Q: What does LAK give for tetragonal V-Cr compound V₂Cr₃ (space group I4/mmm, #139)?
A: The density of electronic states g(E) within roughly 0.2 eV on either side of the Fermi level is 0.665 states/eV per atom.

Q: What does HSE give for monoclinic Si₂H₂Cl₄ (space group P2₁/c, #14) (keeping the Ge₂H₂Cl₄ lattice) (remark: doubtful)?
A: The harmonic average of the effective mass of holes over crystal directions is 4.588 m_e.

Q: What does GFN1-xTB (tight binding) give for hexagonal titanium molybdenum tantalum sulfide TiMo₂TaS₈ (space group P6̄m2, #187) (remark: doubtful: it relaxed to a cell whose proportions differ from the given one's by over 8%)?
A: The lowest optical phonon frequency at Γ (imaginary shown as negative) is 12.65 1/cm.

Task: estimate the GGA-PBEsol result for orthorhombic Pb₂Hg₂S₃Te (space group Pmmm, #47).
Answer: mean atomic volume 24.8 Å³ per atom

Q: What does PET-OMAD-S+D3(BJ) (machine-learned potential) give for orthorhombic C₁₄H₉I (space group Pnma, #62) (pressure: 1.5 GPa)?
A: The mean atomic volume is 9.6 Å³ per atom.
Experimentally, C14H9I (Pnma) at ambient pressure has a volume of 11.48 Å³/atom (293 K, diffraction).

Task: estimate the r²SCAN result for orthorhombic strontium tantalum niobium oxide Sr₂TaNbO₇ (space group Amm2, #38).
Answer: electron band mass 0.77 m_e

Q: What does PET-OMat-S (machine-learned potential) give for orthorhombic Pt-Cu-Zn compound Pt₆Cu₂Zn (space group Fmmm, #69) (remark: without LO-TO splitting)?
A: The highest optical phonon frequency at Γ is 216 1/cm.

Q: What does r2SCAN+D3(BJ)-ATM give for Cu2GeO3 (space group Imm2)?
A: The density of electronic states g(E) within roughly 0.2 eV on either side of the Fermi level is 0.097 states/eV per atom.